First-principles data

Q: What does r2SCAN+rVV10 give for BiIn₂Mg₂ (P4/mbm, no. 127)?
A: The atomic volume is 25 Å^3/atom.

Q: What does r2SCAN meta-GGA give for Ag₄Ca₂F₉ (C2/c, no. 15)?
A: The shortest Ag–F distance is 2.21 Å and the shortest Ca–F distance is 2.25 Å.

Q: What does r2SCAN meta-GGA give for Ag₇MgSr₂ (P4̄m2, no. 115)?
A: The number of 4d electrons per silver atom in filled states is 9.9 and the silver 4d band centre (filled states only, Fermi level at zero) is -4.90 eV.

Q: What does r2SCAN meta-GGA give for Ag₂F₆Ge (P2₁/c, no. 14)?
A: The formation energy is -2.1 eV atom⁻¹.

Task: estimate the HSE06 hybrid DFT result for AsFeO₄ (Pmn2₁, no. 31).
Answer: maximum absolute site-projected moment within Fe spheres 4.04 μB
Experimentally, AsFeO4 (P21/c) has an ordered moment of 4.01 μB (for Fe, 4.2 K, time-of-flight neutron powder diffraction).

Q: What does r2SCAN+rVV10 give for Cs2CoVSe4 (Fddd)?
A: The electron effective mass m_n* (density of states) is 5.1 m_e, the N_c at 300 K is 2.9e+20 per cm³, the energy offset of the next same-spin conduction band is 0.00 eV, the hole effective mass is 3.3 m_e, the m*_DOS,h is 4.4 m_e and the valence-band effective DOS at 300 K is 2.3e+20 per cm³.

Task: estimate the r2SCAN meta-GGA result for AuLaPt (Imm2, no. 44).
Answer: number of 5d electrons per gold atom in filled states 9.6 and gold 5d band centre (filled states only, Fermi level at zero) -4.72 eV

Task: estimate the r2SCAN+rVV10 result for ordered TlBr₀.₅Cl₀.₅ (P4/mmm, no. 123).
Answer: shortest Tl–Br distance 3.25 Å and shortest Tl–Cl distance 3.25 Å